First-principles data

EAM (force field) gives TaFeNi2 (space group P4/mmm) a V/N of 12.0 Å3/atom.
SCAN gives Ga2Al2PAs3 (space group P3m1) (+1% uniaxial deformation along [0001]) a V/N of 22.4 Å3/atom.
DFT (PBEsol) predicts that Mo4Se3 (space group R-3m) has a V/N of 16.9 Å3/atom.
DFT (PBEsol) gives YLuBi (space group P4/nmm) a V/N of 27.6 Å3/atom.
r2SCAN meta-GGA predicts that Ti4VIn3 (space group I4/mmm) has a V/N of 17.9 Å3/atom.
DFT (PBEsol) predicts that Ni6In2SnSb (space group Pmm2) has a V/N of 15.1 Å3/atom.
rev-vdW-DF2 predicts that zinc-blende HgSe (space group F-43m) has a V/N of 30.1 Å3/atom. When it is measured, the volume is 28.15 Å³/atom (diffraction).
BLYP gives TaIrNi2 (space group P4/mmm) a V/N of 13.9 Å3/atom.
DFT (PBEsol) gives Co8Sn (space group I4/mmm) (AFM stacking of FM (001) layers) a V/N of 10.9 Å3/atom.
BEEF-vdW predicts that LaMoN3 (space group Ama2) has a V/N of 16.5 Å3/atom.
GFN1-xTB (tight binding) predicts that Nb7Pt (space group I4/mmm) has a V/N of 18.4 Å3/atom.
r2SCAN meta-GGA predicts that CdHfO3 (space group R32) (ordering with R3 symmetry, 12% of pairs unlike) has a V/N of 13.7 Å3/atom.
DFT (PBEsol) predicts that V2WO8 (space group P1) (ordering with Cm symmetry, 50% of pairs unlike) has a V/N of 12.8 Å3/atom.
rVV10 predicts that Se (space group P42/mnm) (remark: doubtful: the k-mesh, or the interpolation on it, may be too coarse) has a V/N of 27.2 Å3/atom. Experimentally, Se (P21/c) has a volume of 30.28 Å³/atom (diffraction).
EAM (force field) gives Cu3Au-type PtCu3 a V/N of 11.8 Å3/atom.
SCAN+rVV10 predicts that Na2AgTl3S6 (space group C2/m) has a V/N of 21.2 Å3/atom.
DFT (PBEsol) predicts that Sr2ScRuO6 (space group P4/mmm) (P4/mmm order with 33% unlike pairs) has a V/N of 12.6 Å3/atom.
PET-OMat-S (machine-learned potential) predicts that Mo2WGe2 (space group P4/mbm) has a V/N of 15.5 Å3/atom.
DFT (PBEsol) predicts that Cd4Hg2SeSTe4 (space group C222) has a V/N of 31.6 Å3/atom.
PET-OMat-S+D3(BJ) (machine-learned potential) predicts that COS (space group R3m) (biaxial ε∥ = +2%, (10-10) plane) has a V/N of 22.0 Å3/atom.
r2SCAN meta-GGA gives BaSr2Hg4 (space group Immm) a V/N of 33.0 Å3/atom.
r2SCAN meta-GGA predicts that Hf3Pt (space group Pm-3n) has a V/N of 19.5 Å3/atom.
DFT (PBEsol) predicts that PtFe6Ni7 (space group P4/mmm) (at p = 6 GPa) has a V/N of 10.9 Å3/atom.
HSE06 hybrid DFT gives NiCu3Al3 (space group R3m) a V/N of 13.0 Å3/atom.
DFT (PBEsol) predicts that MgNi4Ga3 (space group R-3m) has a V/N of 12.2 Å3/atom.
vdW-DF-cx gives Na2CuPS4 (space group I-42m) a V/N of 22.0 Å3/atom.
r2SCAN meta-GGA predicts that LiZnGe (space group P63/mmc) has a V/N of 16.0 Å3/atom. Measurements on LiZnGe (P-6m2) find a volume of 16.49 Å³/atom (diffraction).
MACE-MPA-0 (machine-learned potential) gives Rb3OsO4 (space group I4/mmm) a V/N of 20.6 Å3/atom.
r²SCAN+rVV10 predicts that ScGaGe (space group Cmcm) has a V/N of 17.9 Å3/atom.
PET-OMat-S (machine-learned potential) predicts that Ag9InSn2 (space group P-6m2) has a V/N of 19.8 Å3/atom.
WC gives InAlS3 (space group R3c) (biaxial ε∥ = +2%, (0001) plane) a V/N of 19.8 Å3/atom.
OFR2 gives VWMoMn (space group P42/mmc) a V/N of 13.7 Å3/atom.